At the r²SCAN0 level, a neutral Se interstitial (Se_i) in triclinic ZrSn3S7Se (P1) (24-site supercell) shows a calculated largest gap near E_F of 1.317 eV and a calculated electronic gap between occupied and empty levels of 1.317 eV.
According to r²SCAN, monoclinic BaAl4Se7 (Pc) has a calculated largest gap near E_F of 2.966 eV and a calculated electronic gap between occupied and empty levels of 2.966 eV.
At the DD-PBE0 level, orthorhombic Hf2SnGeO8 (Cmm2) shows a calculated largest gap near E_F of 4.911 eV and a calculated electronic gap between occupied and empty levels of 4.911 eV.
At the HSE06 level, monoclinic AgCNS shows a calculated largest gap near E_F of 3.517 eV and a calculated electronic gap between occupied and empty levels of 3.517 eV. As measured, AgCNS (C2/c) has a band gap of 3.4 eV (powder, nanostructure, diffuse reflectance).
At the DSH level, monoclinic Al2TaNbO8 (C2) shows a calculated largest gap near E_F of 5.182 eV and a calculated electronic gap between occupied and empty levels of 5.182 eV.
At the DSH level, O-site N (N_O) (5-fold site) in trigonal Ba3NiGe2O8 (P-3m1) (1 out of 16) (remark: doubtful) shows a calculated largest gap near E_F of 2.735 eV.
At the r²SCAN level, rhombohedral Ba2Rh8SO15 (R3m) shows a calculated largest gap near E_F of 1.202 eV and a calculated electronic gap between occupied and empty levels of 0.000 eV.
According to r²SCAN, rhombohedral Mg3In2O6 (R3m) has a calculated largest gap near E_F of 1.964 eV and a calculated electronic gap between occupied and empty levels of 1.964 eV.
At the M06 level, a neutral Zn-on-Te antisite (next to 3 Mg and 1 Zn) in MgZn2SeTe2 (P3m1) (24-atom cell) (remark: doubtful) shows a calculated largest gap near E_F of 1.008 eV and a calculated electronic gap between occupied and empty levels of 1.008 eV.
According to HSE06, a neutral Te vacancy (V_Te) (site 2 of 3) in monoclinic Mg2Zn2STe3 (Pm) (32-site supercell) has a calculated largest gap near E_F of 2.408 eV and a calculated electronic gap between occupied and empty levels of 2.408 eV.
According to HSE06, triclinic Ca4Ta4SO13 (P1) (pair in the close arrangement) has a calculated largest gap near E_F of 2.803 eV, a calculated electronic gap between occupied and empty levels of 2.803 eV and an E_int of the pair (< 0 for attraction) of -0.555 eV.
At the HSE06 level, La-site Lu (Lu_La) in rhombohedral LiLa2FeO6 (R-3) (Lu doping level: 12.5%) (remark: not the ground state) shows a calculated largest gap near E_F of 2.677 eV, a calculated electronic gap between occupied and empty levels of 2.677 eV, a net spin magnetization integrated over the cell of 12 μB and a maximum atom-resolved spin moment of 2.707 μB.
According to r²SCAN+D3(BJ), Ga-site Bi (Bi_Ga) in GaN (1 out of 18) has a calculated largest gap near E_F of 1.186 eV and a calculated electronic gap between occupied and empty levels of 1.186 eV. In the lab, undoped GaN (hexagonal, P63mc) shows a band gap of 3.4 eV.
According to M06, a neutral S vacancy (next to 1 Cd and 3 Zn) in CdZn2S3 (R3m) (24-atom cell) has a calculated largest gap near E_F of 2.603 eV and a calculated electronic gap between occupied and empty levels of 2.603 eV.
At the RS-DDH level, tetragonal MgZnS2 (P-4m2) (with +1.5% equibiaxial strain applied parallel to (001)) shows a calculated largest gap near E_F of 4.062 eV and a calculated electronic gap between occupied and empty levels of 4.062 eV.
According to HSE06, an ultrathin sheet of HfTiSSe3 has a calculated largest gap near E_F of 0.705 eV and a calculated electronic gap between occupied and empty levels of 0.705 eV.